crystal, space group, case, functional, remark, result, experiment
Ca2CdO3, P-3m1, on the lattice of Ca2MgO3, r²SCAN, -, average nearest-neighbor distance ⟨d_NN⟩ 2.297 angstrom; ⟨d⟩ from the Cd site to its 6 NNs 2.308 angstrom, -
Ca4Rh2NiPdZn2, "Cm, monoclinic", -, SOGGA11, -, N(E) within ~0.4 eV of E_F 0.570 states/eV per atom; enthalpy of mixing ΔH_mix from the Imm2 end members Ca2RhPdZn and Ca2RhNiZn 0.514 meV/atom, -
ScAlO3, "Pmc2_1, orthorhombic", -, GGA-PBEsol, -, formation energy from the elements -3.2 eV/atom, -
Rh5Cd, P4/mmm, -, PET-OMat-S (machine-learned potential), -, frequency of the highest optical mode at Γ in the computed cell 218.3 cm-1, -
K3H2F, "Immm, orthorhombic", -, r2SCAN+D3(BJ), -, formation energy from the elements -1.2 eV/atom, -
CoPt7, "Fm-3m, cubic", -, HSE, doubtful, C44 126.6 GPa; Hill-averaged Poisson ratio 0.327; v_L (polycrystal) 4.430 km/s; transverse sound velocity v_t of the polycrystalline aggregate 2.248 km/s; elastic Debye temperature θ_D 304.6 K, -
TiVMoSnS8, "P2/m, monoclinic", -, PBEsol+DMFT, -, calculated band gap E_g 0.0 eV, -
ordered W0.5Mo0.5Rh, "P4/mmm, tetragonal", -, GGA-PBEsol, -, C13 204.8 GPa; C33 518.0 GPa; C44 206.4 GPa; Drude plasma energy ħω_p averaged over directions 7.247 eV; unscreened plasma energy in the basal plane 7.526 eV; c-axis unscreened plasma energy 6.652 eV, -
BaPtZnIn, "R3m, rhombohedral", "ε_[0001] = -0.75%, uniaxial", r²SCAN, -, wavenumber of the lowest-lying optical phonon at the Brillouin zone centre (negative if imaginary) 61.23 cm-1, -
ordered MgSe0.5Te0.5, "R-3m, rhombohedral", -, MACE-MPA-0+D3(BJ) (machine-learned potential), -, bulk elastic modulus 61 GPa, -
Ge5C3, "Cm, monoclinic", "biaxial ε_∥ = -1%, (001) plane", DFT-LDA, -, cell volume per atom 14 A^3/atom, -
Hf2TaNbSi2, Immm, -, WC, -, calculated band gap E_g 0.0 eV, -
InGaAlN3, "Cm, monoclinic", "biaxial ε_∥ = -0.8%, (010) plane", r²SCAN, -, elastic strain energy 2.052 meV/atom; direction-averaged in-plane stress σ_ip (positive for tension) -3.156 GPa, -
MgCd2S2Te, "P3m1, trigonal", -, r²SCAN, -, wavenumber of the lowest-lying optical phonon at the Brillouin zone centre (negative if imaginary) 32.81 cm-1, -
Sr2NiCuSb2, "P-6m2, hexagonal", "under biaxial strain of +2.4% in the (0001) plane, other dimensions fixed", r²SCAN, without LO-TO splitting, highest-frequency Γ mode without LO–TO splitting 176 cm-1, -
magnesite (MgCO3), -, "ε_[1-100] = -3%, uniaxial", r²SCAN, without LO-TO splitting, highest-frequency Γ mode without LO–TO splitting 1476 cm-1, "unstrained MgCO3 (R-3c): highest zone-centre phonon 1446 cm⁻¹ (single crystal, Raman)"